First-principles data

r2SCAN+rVV10 predicts that CrIn3Al8Sb12 (P1, triclinic) has a volume of 30.4 Å³ per atom. r²SCAN gives Pd8C (Fm-3m, cubic) a volume of 14.2 Å³ per atom. r²SCAN gives Hf2CoAs (P21/m, monoclinic) a volume of 17.1 Å³ per atom. r²SCAN gives Ca3SiO (Pnma) a volume of 20.8 Å³ per atom. In the lab, it shows a volume of 20.98 Å³/atom (diffraction). HSE06 predicts that MgMnTi2O6 (R3) has a volume of 10.5 Å³ per atom. r²SCAN gives Y2PtGa3 (Cm, monoclinic) a volume of 19.8 Å³ per atom. r²SCAN gives Mg2Zr3TiC2 (P3m1, trigonal) a volume of 18.2 Å³ per atom. r2SCAN+rVV10 gives CaRuB (P4/nmm, tetragonal) a volume of 21.1 Å³ per atom. r2SCAN+U predicts that HP-clinoenstatite MgSiO3 has a volume of 10.1 Å³ per atom. As measured, MgSiO3 (Pbca) has a volume of 10.42 Å³/atom (diffraction). r2SCAN+rVV10 predicts that Ba2Ag2HfSe5 (C2/m, monoclinic) has a volume of 26.4 Å³ per atom. r²SCAN gives Pd5CdAs (P4/mmm, tetragonal) a volume of 16.1 Å³ per atom. r²SCAN gives RbPt5Ge3 (Cmcm) a volume of 18.8 Å³ per atom. r²SCAN predicts that FeCo4Ni7 (P-1, triclinic) has a volume of 10.7 Å³ per atom. r²SCAN gives VCrCo6 (P-6m2, hexagonal) a volume of 10.9 Å³ per atom. r²SCAN gives Zr48Be (P-31m, trigonal) (without spin polarization) a volume of 23.3 Å³ per atom. r2SCAN+rVV10 predicts that CrIn15Sb8P8 (C2, monoclinic) has a volume of 29.3 Å³ per atom.